Computed values

Compound; Space group; Case; lab value; Functional; Bulk modulus [GPa]
Ca₂BeSi₂; Cmcm; -; -; r2SCAN; 60
TaW2B3; Cmcm; no spin; -; PBE; 323
CaLu₄ON₄; I4/mmm; -; -; r2SCAN; 169
Tl₃GaTe₄; I4̄2m; -; -; r2SCAN+rVV10; 28
CuInSnS₄; Imma; -; -; r2SCAN; 78
sodium hydride; F4̄3m; -; NaH (Fm-3m): bulk modulus = 19.4 GPa (powder, high-pressure X-ray diffraction); PBE; 17
Ru₅IrSi₄; P4mm; nonmagnetic calculation; -; PBE; 264
LaPtB; P2₁3; -; -; r2SCAN; 132